Computed values

compound; symmetry; case; method; remark; result; experiment
fluorite-type barium chloride; -; -; DFT (PBE); -; mean atomic volume 33.6 Å³ per atom; volume 32.95 Å³/atom (diffraction)
In3GaP4; P-43m; -; DFT (PBE); -; CBM effective mass 0.05 m₀; -
cubic Al3 Cu1 Sc4; Im3̄m; -; MACE-MPA-0 (machine-learned potential); -; "Voigt–Reuss–Hill shear modulus 52.44 GPa; Hill Young's modulus EH 129.3 GPa; highest phonon frequency at q = 0 for the cell used in the calculation 296.8 cm-1; isotropic Poisson ratio (VRH) 0.233"; -
Ni3S2; R32; (0001) surface, 9.3 Å film; r2SCAN+rVV10; -; density of states within about 0.2 eV of the Fermi energy 0.790 states/eV per atom; -
In4GaAs4Sb; Cm; neutral As-on-In antisite (site 2 of 4), 30-atom cell, from the pure elements; DFT (PBE); doubtful: it includes the strain energy of another functional's geometry; defect formation enthalpy ΔHf 1.54 eV; -
FeCo2Pd; P4mm; -; EAM (force field); without LO-TO splitting; highest-frequency Γ mode without LO–TO splitting 291 cm-1; -
rocksalt gallium nitride; Fm3̄m; -; DFT (PBEsol); doubtful; "one-third of the trace of the high-frequency dielectric tensor 8.127; polarization-averaged long-wavelength refractive index 2.851"; "GaN (P63mc): refractive index 2.5 (298 K); GaN (wurtzite, P63mc): electronic permittivity 5.35 (high-frequency)"
rhombohedral Mo1 Se1 Te1; R3m; -; PBE+D3(BJ); -; CBM effective mass 0.53 m₀; -
tetragonal Nb1 O6 Sr2 Ti1; P4/mmm; neutral O vacancy (VO) (next to 2 Ti), supercell size: 30 atoms; DFT-LDA; -; "average outward displacement of the defect's nearest neighbors 0.060 Å; largest atomic shift in the host crystal 0.175 Å"; -
Rh1 Ta1 Te4; -; 2D sheet; PET-MAD-S 1.6 (machine-learned potential); -; heat of formation -0.46 eV/atom; -
NiAs-type AuSn; -; substitutional Cu on the Au site (CuAu), x_Cu = 12.5%; DFT (PBE); -; density of states within about 0.4 eV of the Fermi energy 0.374 states/eV per atom; -
trigonal titanium disulfide (TiS₂); P3̄m1; -; DFT-LDA; doubtful; density of states within about 0.2 eV of the Fermi energy 0.210 states/eV per atom; -
trigonal ordered In₀.₅Al₀.₅Sb(112̄0); P3m1; film thickness 8.9 Å; DFT (PBEsol); -; electron affinity 3.94 eV; -
orthorhombic Ba1 Hf1 O6 Sn1 Zr1; Fmm2; -; DFT (PBEsol); -; mixing energy relative to BaSnZr₂O₆ and BaSnHf₂O₆ in the Pmm2 structure 0.389 meV per atom; -
Pt3PdSi4; Pm; neutral Si vacancy (site 2 of 4), 32-atom cell, from the pure elements; SevenNet-0 (machine-learned potential); -; defect formation enthalpy ΔHf 0.54 eV; -
hexagonal Be5 Sc1; P6/mmm; neutral interstitial N atom (Nᵢ), supercell size: 36 atoms; r2SCAN meta-GGA; -; density of states within about 0.4 eV of the Fermi energy 0.223 states/eV per atom; -
tetragonal V2 Zr1; I4₁/amd; with +2.4% equibiaxial strain applied parallel to (001); LAK; doubtful: it relaxed to a cell whose proportions differ from the given one's by over 8%; density of states within about 0.4 eV of the Fermi energy 2.336 states/eV per atom; -
trigonal ordered SnSSe₀.₅Te₀.₅; P3m1; substitutional As on the S site (AsS) (site 1 of 2), x_As = 12.5%; PBE+D3(BJ); -; "lattice constant a 3.810 Å; unit-cell edge length c 11.90 Å; mean dopant–neighbour distance over the 3 closest atoms 2.694 Å; relative change in volume per atom -1.180 %"; -
monoclinic ordered Mg₀.₈Zn₀.₂O; C2/m; substitutional As on the O site (AsO) (next to 5 Mg and 1 Zn), 1-in-15 replacement; DFT (PBEsol); -; substitution energy E_sub 9.52 eV; -
γ-gallium selenide; R3m; 2D sheet, 1L nanosheet; r2SCAN+rVV10; -; electron affinity 3.65 eV; GaSe (phase not stated): electron affinity 3.35 eV
monoclinic ordered Ge₀.₄Si₀.₆; Cm; neutral Ge vacancy (VGe) (next to 4 Si), supercell size: 30 atoms; DFT (PBE); doubtful; "net μ_spin per cell 0.441 μ_B; largest single-site spin moment (m_max) 0.070 μ_B"; -
palladium (Pd); -; film with its surfaces parallel to the (101̄0) planes, ~9 Å thick, outermost Pd replaced by Pt; DFT-LDA; -; computed bandgap energy 0.00 eV; -
orthorhombic As2 Ga1 In2 Sb1(010); Imm2; film thickness 6.5 Å; HSE03; -; computed direct band gap 1.047 eV; -
tetragonal ordered Ga₀.₈Al₀.₂As(100); I4̄; film thickness 9.1 Å; DFT (PBE); -; E_surf 0.86 J/m^2; -